First-principles data

NaLiZn2P2 (space group P63mc) by r2SCAN+rVV10 (remark: without LO-TO splitting) → highest-frequency Γ mode without LO–TO splitting 458 cm^-1
YGaGeO5 (space group Pbam) by an optimally tuned hybrid with spin-orbit coupling → calculated VBM–CBM gap 6.26 eV
AcBiTe (space group Pnma) by r2SCAN meta-GGA → density ρ 8.65 g cm⁻³, decomposition energy ΔEd (compound minus competing phases) 43 meV/atom, cohesive energy (E_coh) 4.09 eV/atom
LiAcSb2S (space group P4/nmm) by r2SCAN+rVV10 → solar absorptance αs (flat surface) 40 %, plasmonic figure of merit −ε′/ε″ at 1064 nm 1.32, reflectance R at λ = 1064 nm 65 %, T_vis (daylight, 10 nm thick film) 63 %, reflectivity difference ΔR between polarisations at λ = 1064 nm 62 points
ordered Hf0.5Zr0.5O2 (space group I4_1/a) by r2SCAN meta-GGA → static dielectric constant κ 74.4; vs measured: Hf0.5Zr0.5O2 (orthorhombic Pca2_1 (ferroelectric), Pca21): static permittivity 32 (film, 10 nm, 300 K, capacitance-electric field measurement)
Y2GeI2 (space group R-3m) by vdW-DF3-opt2 → density ρ 5.24 g cm⁻³, decomposition energy ΔEd (compound minus competing phases) -47 meV/atom
Ti3Mo2Ga3H (space group P6_3/mcm) by DFT (PBE) → enthalpy of formation -0.36 eV/atom
RbSb (space group P2_12_12_1) by r2SCAN+rVV10 → enthalpy of formation -0.57 eV/atom; vs measured: formation enthalpy -100 kJ/mol (298.15 K, National Bureau of Standards selected value)
LiIn5Te8 (space group P-42m) by r2SCAN+rVV10 → static dielectric constant κ 11.6
zinc blende CuCl by r2SCAN+rVV10, averaged at 300 K → average effective mass of holes 1.67 m_e; vs measured: hole mass 2 m_e
SrCuSi (space group P6_3/mmc) by DFT (PBE) → net spin moment 0.00 μB per atom
Si8B2As4O25 (space group R3) by HSE06 hybrid DFT → calculated VBM–CBM gap 5.75 eV
Li11Hf10O12N9 (space group Immm) by HSE06 hybrid DFT → mean atomic volume 10.2 Å³/atom
YCI (space group C2/m) by r2SCAN meta-GGA → optical transmission window width above the lowest-energy plasmon 0.33 eV, photon-energy span of the hyperbolic band 1.81 eV, chroma C* 16, lightness L* 55, CIELAB a* 15, b* 4
PrMgPdZn3 (space group R3m) by a learned potential, Reuss's bound at 300 K, on a structure that the potential relaxed and DFT didn't → Reuss bulk modulus at room temperature from a machine-learning interatomic potential 76.8 GPa
Cu3TiTe4 (space group P-43m) by r2SCAN meta-GGA → phonon-limited resistivity at room temperature along the most conductive direction (r2SCAN) 125.57 μΩ·cm